{"compound": "C₂CaMnO₆", "space_group": "R-3", "method": "r²SCAN+U", "E_f [eV/atom]": -2.19}
{"compound": "Mn2Sn3O8", "space_group": "C2/m", "method": "r²SCAN+U", "MFP above which phonons contribute half of κL at 300 K from the Boltzmann transport equation with r²SCAN+U [nm]": 84.5, "four-phonon contribution to the total scattering rate of heat-carrying phonons at 300 K (BTE, r2SCAN+U) [%]": 5.1}
{"compound": "LiAlGeTe4", "space_group": "I-4", "method": "r²SCAN", "E_f [eV/atom]": -0.49}
{"compound": "β-germanium(IV) selenide", "space_group": "P2₁/c", "method": "r²SCAN+rVV10", "density ρ [g/cm³]": 4.34, "decomposition energy ΔEd (compound minus competing phases) [meV/atom]": 9, "E_coh [eV/atom]": 3.45, "experiment": "density 4.39 g/cm³ (layered, α-GeS2 type); GeSe2 (phase not stated): cohesive energy 3.14 eV per atom (heats of formation)"}
{"compound": "InSe₄Y₅", "space_group": "I4/m", "method": "r²SCAN+rVV10", "a-axis plasma frequency [eV]": 3.40, "plasma energy along the b direction [eV]": 3.40, "plasma frequency for light polarized along c [eV]": 4.05, "highest Drude plasma frequency along any direction [eV]": 4.05}
{"compound": "α-tungsten monoboride", "system": "(001) face", "method": "r²SCAN", "surface energy [J/m^2]": 2.72}
{"compound": "O₈Sr₂Ti₃", "space_group": "C2/m", "method": "r²SCAN", "E_f [eV/atom]": -3.38}
{"compound": "lithium gallium oxide", "space_group": "Pna2₁", "method": "strained cells' levels (r²SCAN, without spin-orbit coupling)", "DP constant for holes [eV]": 2.0}
{"compound": "BeS₄Zn₃", "space_group": "R3m", "method": "HSE", "V/N [A^3/atom]": 18.6}
{"compound": "Cu₂NiO₅Si", "space_group": "C2/m", "method": "Boltzmann equation in r²SCAN+U", "remark": "without scattering by spins", "lattice thermal conductivity anisotropy κ_max/κ_min at 300 K (r2SCAN+U, BTE)": 2.50, "smallest principal value of the r2SCAN+U lattice thermal conductivity tensor at 300 K [W/m·K]": 4.40, "average lattice thermal conductivity at 300 K from the Boltzmann transport equation with r2SCAN+U [W/m·K]": 7.07}
{"compound": "Pd2S3", "space_group": "Pmmn", "method": "HSE06, on the structure from r²SCAN+rVV10", "electronic contribution to the relative permittivity at the HSE06 level": 8.21}
{"compound": "1T-HfS2", "space_group": "P-3m1", "system": "(0001) surface", "method": "r²SCAN+rVV10", "ionization potential [eV]": 6.68}
{"compound": "Mg₃MnSe₄", "space_group": "P-43m", "system": "(221) face", "method": "r²SCAN+rVV10", "remark": "may be polar", "surface energy [J/m^2]": 0.84}
{"compound": "Se₃SrV", "space_group": "P2₁", "method": "HSE", "computed band-gap energy [eV]": 0.88}
{"compound": "Ba₂GaTe₅Y", "space_group": "Cmc2₁", "method": "derived from AMSET without the carriers' screening of phonons (r²SCAN's bands fitted to HSE06's, with spin-orbit coupling), and from the phonons' Boltzmann equation (r²SCAN+rVV10)", "peak dimensionless figure of merit for electron carriers at 300 K with the calculated phonon thermal conductivity κph": 0.055}
{"compound": "FeGaTa₄", "space_group": "P3m1", "method": "r²SCAN", "computed band-gap energy [eV]": 0.00}
{"compound": "CsCl-type CoFe", "method": "r²SCAN, for the best-conducting or the mean polarisation", "remark": "above a zero of ε1 at 2.12 eV that is too damped to count", "ħω_p of the lowest plasmon (most conductive polarisation or polarisation average) [eV]": 8.84}
{"compound": "ordered Ga₁.₅Al₀.₅O₃", "space_group": "P-1", "system": "(010) face", "method": "r²SCAN", "ionization potential [eV]": 7.20}
{"compound": "SrY2O4", "space_group": "Pnma", "method": "r²SCAN+rVV10", "V/N [A^3/atom]": 14.5, "experiment": "volume 14.58 Å³/atom (diffraction)"}
{"compound": "GeMnPd", "space_group": "P-62m", "method": "r²SCAN", "largest local moment [μ_B]": 3.90, "magnetization [T]": 0.92, "modulus of the electron spin polarization P(EF) [%]": 1, "ferromagnetic stabilization energy relative to the lowest competing magnetic order [meV per magnetic atom]": 9, "experiment": "net moment 1.17 μB/atom (at 6 K)"}
{"compound": "Co₂HfPa", "space_group": "I4/mmm", "method": "r²SCAN", "rigidity modulus [GPa]": 36, "Young's modulus E [GPa]": 99}
{"compound": "titanium silicocarbide", "space_group": "P6₃/mmc", "method": "linear response in PBEsol", "electron-phonon mass enhancement parameter λ": 0.28}
{"compound": "BeCdS₂", "space_group": "I-42d", "method": "HSEsol", "total magnetic moment per atom [Bohr magnetons per atom]": 0.00}
{"compound": "MgNd₂", "space_group": "Cmcm", "method": "r²SCAN", "density ρ [g/cm³]": 5.44, "decomposition energy ΔEd (compound minus competing phases) [meV/atom]": 2, "density of states at the Fermi level [per eV per atom]": 0.98}
{"compound": "Ag₂HgSiTe₄", "space_group": "I-4", "system": "temperature: 300", "method": "r²SCAN+rVV10", "r2SCAN Boltzmann-transport lattice thermal conductivity κl along the best-conducting direction at 300 K [W/m·K]": 0.38, "isotope-pure κph at T = 300 K, averaged over directions (BTE, r2SCAN) [W/m·K]": 0.38, "four-phonon contribution to the total scattering rate of heat-carrying phonons at 300 K (BTE, r2SCAN) [%]": 34.5, "r2SCAN BTE mean free path Λ50 at 50% thermal conductivity accumulation at 300 K [nm]": 5.6, "phononic thermal conductivity κph parallel to the crystallographic a axis at 300 K from the BTE at the r2SCAN level [W/m·K]": 0.38, "κ_lat,b (300 K, BTE, r2SCAN) [W/m·K]": 0.38}
{"compound": "AgHg2InTe4", "space_group": "I-42m", "method": "r²SCAN", "r2SCAN BTE mean free path Λ50 at 50% thermal conductivity accumulation at 300 K [nm]": 43.0, "four-phonon contribution to the total scattering rate of heat-carrying phonons at 300 K (BTE, r2SCAN) [%]": 40.0}
{"compound": "AgSb₃Sn₂", "space_group": "P-3m1", "method": "r²SCAN", "density ρ [g/cm³]": 7.28, "decomposition energy ΔEd (compound minus competing phases) [meV/atom]": 103, "E_coh [eV/atom]": 2.75, "density of states at the Fermi level [per eV per atom]": 0.55}
{"compound": "Ca3Ga2P4", "space_group": "C2/c", "method": "HSE", "maximum directional lattice thermal conductivity κ_lat at T = 300 K (BTE with HSE06 force constants) [W/m·K]": 2.14}
{"compound": "Ge₁₀Ir₄Y₅", "space_group": "P4/mbm", "system": "(310) face", "method": "r²SCAN", "WF [eV]": 4.54}
{"compound": "CdHg₂SSe₂", "space_group": "Cmc2₁", "system": "(310) face", "method": "r²SCAN+rVV10", "surface energy [J/m^2]": 0.33}
{"compound": "chalcopyrite InGaP2", "space_group": "I-42d", "method": "HSE06+D3", "remark": "without LO-TO splitting", "highest Γ-point phonon frequency [cm^-1]": 396, "experiment": "InGaP2 (alloy, F-43m): highest zone-centre phonon 372 cm⁻¹ (infrared transmission)"}
{"compound": "spinel zinc cobaltite", "method": "Boltzmann equation in r²SCAN+U", "κC/(κP + κC) at T = 300 K (r2SCAN+U phonon BTE) [%]": 1.13, "lattice thermal conductivity anisotropy κ_max/κ_min at 300 K (r2SCAN+U, BTE)": 1.00, "lowest directional κL at 300 K (r2SCAN+U, phonon BTE) [W/m·K]": 61.66, "average phonon linewidth-to-frequency ratio at 300 K from the Boltzmann transport equation with r2SCAN+U [%]": 0.31, "isotropically averaged lattice contribution to the thermal conductivity at 300 K (DFT+U, r2SCAN functional) [W/m·K]": 61.7}